Simulation summary

crystal	symmetry	system	theory	volume [Å³ per atom]	measured
cubic titanium disulfide	-	-	GGA-PBEsol	18.5	TiS2 (C2/m): volume 39.12 Å³/atom (diffraction)
Zn2SSe	P3m1	+2% biaxial strain in the (0001) plane	Stillinger-Weber (force field)	21.8	-
platinum	-	-	revPBE	15.8	volume 15.09 Å³/atom (diffraction)
ordered W₀.₅Mo₀.₅O₃	P4mm	-2% biaxial strain in the (001) plane	MACE-MPA-0 (machine-learned potential)	14.3	-
In₂Mn₂O₇	Fd3̄m	no spin	GGA-PBEsol	10.3	-
SiC	Cm	-	GFN1-xTB (tight binding)	11.2	SiC (R3m): volume 10.36 Å³/atom (diffraction)
ZrVC₂	P4/mmm	+1.5% biaxial strain in the (001) plane	GGA-PBEsol	11.1	-
Sr2LaTaAs4	C2/m	+1% uniaxial strain along [010]	optB86b-vdW	26.2	-
ordered Cd₀.₂Mg₀.₈Se	I4̄m2	-	PET-MAD-S 1.6 (machine-learned potential)	26.8	-
BYNO	Fm3̄m	-	GGA-PBE	15.4	volume 14.99 Å³/atom (diffraction)
MgZr	R3̄m	-	PET-OMat-S (machine-learned potential)	22.6	-
Co₂ZrSi₆	P3̄m1	-2% biaxial strain in the (11-20) plane	GGA-PBE	14.4	-
SrHfSb₂Te₂	P4mm	-	GGA-PBE	29.3	-
Pb₂SnSe₃	P3̄m1	at 2 GPa	GGA-PBE	28.2	-
SnGe4Si	P3m1	-	MACE-MPA-0 (machine-learned potential)	24.7	-
SiO2	Cmce	+0.5% uniaxial strain along [010]	GGA-PBEsol	17.5	unstrained SiO2 (P3221): volume 12.55 Å³/atom (diffraction)
PdAg₄Cd₂Au	R3̄m	-	GGA-PBE	18.2	-
anti-NiAs-type niobium nitride	-	-	r²SCAN	10.7	volume 10.55 Å³/atom (diffraction)
ZrTiS₂Se₂	P3m1	-3% biaxial strain in the (0001) plane	PBE+D3(BJ)	20.2	-
lanthanum tantalate	P2₁/c	-	SevenNet-l3i5 (machine-learned potential)	14.5	LaTaO4 (Cmc21): volume 13.63 Å³/atom (diffraction)
wurtzite zinc sulfide	-	started as wurtzite	r²SCAN	19.6	volume 19.81 Å³/atom (diffraction)
wurtzite cadmium selenide	P6₃mc	-	GGA-PBEsol	28.3	volume 28.05 Å³/atom (diffraction)
Ge13Si3	P3m1	-	MACE-MPA-0 (machine-learned potential)	22.9	-
WMoS₂Se₂	P6̄m2	+1% biaxial strain in the (0001) plane	PBE+D3(BJ)	18.8	-